crystal; symmetry; system; experimental value; functional; remark; result
Hf2PSe; R3m; (11-20) surface, 3.6 Å film; -; vdW-DF3-opt2; doubtful; density of states within about 0.2 eV of the Fermi level 0.523 states/eV per atom
Sc3Zn4Al2(001) slab; C2/m; film 21.8 angstroms in thickness; -; BLYP; -; work function 2.91 eV
MnCu4Sn; Cm; neutral interstitial O atom, 36-atom supercell, referenced to the pure elements; -; GGA-PBEsol; -; formation energy -0.61 eV
Pd2AuZn; -; (110) film, about 9 Å thick, with Mg for the outermost Au; -; HSE03; doubtful; work function 4.08 eV
MgAg2Cu(110) slab; Fm-3m; film 6.7 angstroms in thickness; -; HSE; doubtful; density of states within about 0.2 eV of the Fermi level 0.326 states/eV per atom
Be2H3BO5; P1; nanosheet, layer count 3; -; rVV10; -; cleavage energy 2.96 J/m2
Ti4SiC2Sb(11-20) slab; P-6m2; film 4.7 angstroms in thickness; -; HSE; -; computed band gap 0.00 eV
Ta2W2VC5(110) slab; I4/mmm; film 8.7 angstroms in thickness; -; GGA-PBEsol; -; surface energy 1.53 J/m2
Co6AgCu; C2/m; neutral missing Ag atom, 32-atom supercell, referenced to the pure elements; -; r²SCAN; doubtful: it includes the strain energy of another functional's geometry; formation energy 0.13 eV
RuCoNi2; P-6m2; Cu substituting for Ru, 25% Cu; -; r²SCAN; -; "density of states within about 0.4 eV of the Fermi level 1.043 states/eV per atom; spin polarisation near the Fermi level -46.67 %; net spin moment of the cell 15.34 μB; largest spin moment on one atom 2.049 μB"
Cs2TlCl5; I4mm; -; Cs2TlCl5 (Pnma): volume = 32.49 Å³/atom (diffraction); r²SCAN; -; volume 37.2 Å³/atom
RbSbTe2; R3m; -; -; HSE; -; "computed widest gap near the Fermi level 1.083 eV; computed gap between filled and empty levels 1.083 eV"
La3Cu4P4O2; I4/mmm; neutral missing P atom (5-fold site), 26-atom supercell, referenced to the pure elements; -; GGA-PBEsol; -; formation energy 1.70 eV
KCNSe(010) slab; P21/c; film 7.5 angstroms in thickness; -; BEEF-vdW; doubtful: it includes the strain energy of another functional's geometry; surface energy 0.17 J/m2
Ba2AgZn3In4; P-4m2; neutral In on the Zn site (5-fold site), 30-atom supercell, referenced to the pure elements; -; r²SCAN; -; formation energy -0.35 eV
PdNiCu4(101) slab; P4/mmm; film 10.2 angstroms in thickness; -; r²SCAN; -; surface energy 1.95 J/m2